DFT results

cubic NbV4W (F-43m) / HSE06 hybrid DFT (remark: without LO-TO splitting) / highest-frequency Γ mode without LO–TO splitting 414 cm-1
gamma-dinickel orthosilicate, +0.8% biaxial strain parallel to (110) / DFT (PBEsol) (remark: without LO-TO splitting) / highest-frequency Γ mode without LO–TO splitting 789 cm-1; vs experiment: unstrained Ni2SiO4 (spinel, Fd-3m): highest zone-centre phonon 849 cm⁻¹ (Raman)